We ran PET-OMAD-S+D3(BJ) (machine-learned potential) on Bi1 S4 Sb3 Te2 (Cm) and found that its G_VRH is 21.93 GPa, its VRH Young's modulus is 56.88 GPa, its ω_max(Γ) of the simulation cell is 245.8 cm^-1 and its νH is 0.297.
When Ge3 La2 Pt1 (Imm2) is calculated with LDA, the calculated band gap is 0.00 eV.
When In1 Nb1 Pb1 (Cmcm) (keeping the NbInSn lattice) is calculated with BEEF-vdW, the electronic density of states near the Fermi level (within about 0.2 eV) is 0.439 states/eV per atom.
We ran mBJ on Cu1 Na2 P1 S4 (I-42m) and found that its calculated band gap is 1.88 eV.
When C2 Si1 Ti1 (P6_3mc) (under 5 GPa) is calculated with r²SCAN, the calculated band gap is 1.19 eV.
When Rh1 Sn2 (I4/mcm) ((001)-plane biaxial strain: +1%) is calculated with HSE06, the V/N is 19.7 Å^3/atom. When unstrained Rh1 Sn2 (I4/mcm) is measured, the volume is 19.37 Å³/atom (diffraction).
When CdZn5S4Se2 (P3m1) (+6.75% shear strain between [0001] and [11-20]) is calculated with HSE06, the calculated band gap is 2.40 eV.
When Bi1 Cl1 I5 In2 K1 (P1) is calculated with HISS, the bulk modulus is 10 GPa.
When BeZnSTe (R3m) (+0.8% uniaxial strain along [0001]) is calculated with r²SCAN, the cell length a is 3.897 angstrom, the unit cell dimension c is 19.56 angstrom, the theoretical density is 4.532 g/cm^3, the mean nearest-neighbour (NN) spacing is 2.350 angstrom, the shortest Te nearest-neighbour distance is 2.444 angstrom and the distance from Te to its farthest first-shell neighbor is 2.540 angstrom.
When Cd4 S1 Se2 Te1 (Pmm2) is calculated with r²SCAN (remark: without LO-TO splitting), the highest optical phonon frequency at Γ is 250 cm^-1.
When Ca2 Ni3 Pt1 (R-3m) is calculated with PET-OMat-S (machine-learned potential), the enthalpy of formation is -0.44 eV/atom.
When LaCo3Pd2 (Cmmm) (-3% uniaxial strain along [010]) is calculated with r²SCAN, the electronic density of states near the Fermi level (within about 0.2 eV) is 0.806 states/eV per atom, the spin polarization around the Fermi energy is -65.60 %, the max. atomic spin moment ms is 1.952 μB, the strain energy is 4.709 meV per atom and the uniaxial stress σ (positive in tension) is -3.524 GPa.
When In1 Rh1 Sc4 (P4/mmm) is calculated with MACE-MPA-0 (machine-learned potential), the enthalpy of formation is -0.46 eV/atom.
When In7As5Sb2 (I-4m2) is calculated with LDA (remark: doubtful: it includes the strain energy of another functional's geometry), the enthalpy of formation is -0.17 eV/atom.
When KAgC2 (P4/mmm) (-2.25% biaxial strain in the (110) plane, other dimensions held) is calculated with PET-OMat-S (machine-learned potential), the strain energy is 13.42 meV per atom and the average of the two in-plane principal stresses (tension taken as positive) is -4.082 GPa.
We ran r²SCAN on La1 O3 Y1 (P2_1/m) and found that its enthalpy of formation is -3.81 eV/atom.